Computed values

| Formula | Symmetry | Case | Theory | Remark | Result | observed |
|---|---|---|---|---|---|---|
| KNbF3 | Pm-3m | - | DFT (r2SCAN) | - | enthalpy of formation -2.57 eV/atom | - |
| Li2MnCr2F10 | P4_2nm | - | r²SCAN+U | - | calculated density 3.62 g cm⁻³; ΔE vs. competing phases 12 meV atom⁻¹ | - |
| γ-potassium nitrate | - | - | DFT (PBE) | - | enthalpy of formation -1.01 eV/atom | KNO3 (niter, Pnma): formation enthalpy = -117.76 kcal/mol (298 K) |
| K2Ni3F12 | R-3m | - | r²SCAN+U | - | enthalpy of formation -2.10 eV/atom | - |
| cesium hydride (CsH) | I4_1/amd | spin polarization neglected | r²SCAN+rVV10 | - | V/N 29.7 Å³ per atom | CsH (Fm-3m): volume = 32.40 Å³/atom (diffraction) |
| Fe3B | P6322 | - | DFT (r2SCAN) | - | net magnetization 1.86 μB per atom | - |
| zinc-blende ZnS | - | - | DD-RSH-CAM with spin-orbit coupling | - | computed band gap 4.05 eV | band gap = 3.68 eV (zincblende, 300 K) |
| HoScO2Cl2 | P2_1/m | - | r²SCAN+rVV10 | 4f levels left out | computed band gap 4.53 eV | - |
| Li3Fe2O5 | C2/m | element: Fe | PBEsol+U+V | - | mean linear-response U 6.47 eV; mean linear-response V (metal–ligand) 1.11 eV; d-state share of the valence band edge calculated with PBEsol+U+V 13 % | - |
| CsK5As2 | P3m1 | - | hybrid DFT (HSE06) | - | computed minimum direct band gap 0.79 eV | - |
| Th3Zn2Sn4 | I-42d | - | DFT (r2SCAN) | - | calculated density 9.21 g cm⁻³; ΔE vs. competing phases 49 meV atom⁻¹; atomization energy per atom 4.27 eV/atom; N(EF) 0.19 per eV per atom | - |
| CsBaPoF | P4/nmm | - | hybrid DFT (HSE06) | - | computed minimum direct band gap 1.74 eV | - |
| cesium lead trifluoride (CsPbF3) | R3c | - | GW (G0W0 from HSE06) | - | computed band gap 6.68 eV | - |
| rock-salt barium selenide | Fm-3m | - | r²SCAN+rVV10 | - | bulk modulus B0 41 GPa | bulk modulus = 36 GPa (rock-salt) |
| Li7Mo8O16 | Cm | - | r²SCAN+U | - | enthalpy of formation -2.02 eV/atom | - |
| RaCa2Bi2 | Pnma | - | r²SCAN+rVV10 | - | calculated density 6.57 g cm⁻³; ΔE vs. competing phases 91 meV atom⁻¹; atomization energy per atom 3.24 eV/atom | - |